LiNbO3-type MgSiO₃ by PET-OMAD-S (machine-learned potential) (remark: without LO-TO splitting) => highest zone-center phonon 830 cm-1 [observed: MgSiO3 (R-3): highest zone-centre phonon = 802 cm⁻¹ (powder, 293 K, Raman spectroscopy)]
Sr₂IrCd (Cm, monoclinic) by MACE-MPA-0 (machine-learned potential) => shear modulus (Hill average) 6.70 GPa, Young's modulus (Hill average) 18.11 GPa, Poisson's ratio (Hill average) 0.351, longitudinal speed of sound in a polycrystal 2.310 km/s, transverse speed of sound in a polycrystal 1.107 km/s, elastic Debye temperature 111.8 K
BaCa₂Zn₃O₃S₃ (R3, rhombohedral) by PBEsol => longitudinal speed of sound in a polycrystal 5.178 km/s, transverse speed of sound in a polycrystal 2.772 km/s, elastic Debye temperature 351.7 K
GaAl₂N₂As (P2₁, monoclinic) by HSE06 => calculated smallest direct gap 3.252 eV
VFeCoSi (F-43m) by PBEsol (remark: without LO-TO splitting) => highest zone-center phonon 345 cm-1
SrCu₂O₂ (I4₁/amd, tetragonal), uniaxial [001] strain of +2% by PBEsol+D3 => volume 14 Å³/atom
YCuSe₂ (Pnma, orthorhombic) by PBEsol => bulk modulus 62 GPa
Na₂HfBr₂I₄ (C2/m, monoclinic) by HSE06 => volume 41 Å³/atom
BeCdGe2Bi4 (I-4) by PBEsol => formation energy 0.2 eV/atom
Ca8AgPd3 (P422) by SG4 => volume 28 Å³/atom
K2PtS2 (Immm), +3% biaxial strain in the (010) plane, other dimensions held by r²SCAN => mean distance to the nearest neighbour 2.773 Å, shortest distance from K to its first shell of neighbours 3.333 Å, longest distance from K to its first shell of neighbours 4.159 Å
Ag₄CaSb₂ (R3̄m, rhombohedral) by r²SCAN+rVV10 => density of states within about 0.2 eV of the Fermi level 0.146 states/eV per atom
RbKS₆ (C2/m, monoclinic) by r²SCAN => formation energy -0.5 eV/atom
SrHfIr₂Al (I4̄m2, tetragonal) by PET-MAD-S 1.6 (machine-learned potential) => bulk modulus 112 GPa
InGaS₂ (I4/mcm, tetragonal) by r²SCAN+rVV10 => volume 22 Å³/atom
CV2 (P-3m1), +2% uniaxial strain along [0001] by PET-OMat-S (machine-learned potential) => lowest optical phonon at the zone centre (negative if imaginary) 223.4 cm⁻¹
TiCoIrAl (Pmmm, orthorhombic) by PBEsol => density 10.27 g/cm³, mean distance to the nearest neighbour 2.566 Å, lattice constant a 2.981 Å, lattice constant b 4.177 Å, lattice constant c 4.233 Å, mean distance from the Ir site to its 14 nearest neighbours 2.748 Å
InAl₄AsSb₄ (R3m, rhombohedral) by r²SCAN => lowest optical phonon at the zone centre (negative if imaginary) 32.58 cm⁻¹
TaNbMo2C3 (R3m) by WC (remark: doubtful: it includes the strain energy of another functional's geometry) => formation energy -0.3 eV/atom
RbCrS₂ (R3m, rhombohedral), (101̄0) biaxial strain, ε∥ = +2%, ε⊥ = 0 by PBEsol0 (remark: doubtful: the step to a band edge, which was taken from another method's bands, may not hold here) => calculated band gap 3.0 eV
LaCu₄Zn₂ (I4/mmm, tetragonal) by PET-OMat-S (machine-learned potential) => shear modulus (Hill average) 32.48 GPa, Young's modulus (Hill average) 86.77 GPa, elastic constant C11 143.8 GPa, elastic constant C12 70.39 GPa, elastic constant C13 52.24 GPa, elastic constant C33 155.0 GPa
Ba₂HfSe₄ (I4/mmm, tetragonal) by HSE06 => calculated band gap 1.2 eV
SO₂ (P2₁2₁2₁, orthorhombic), shear strain of +1.5% between the [001] and [010] directions by TASK => calculated smallest direct gap 3.842 eV
ZrCdNAs (R3̄m, rhombohedral) by r²SCAN => density of states within about 0.2 eV of the Fermi level 0.098 states/eV per atom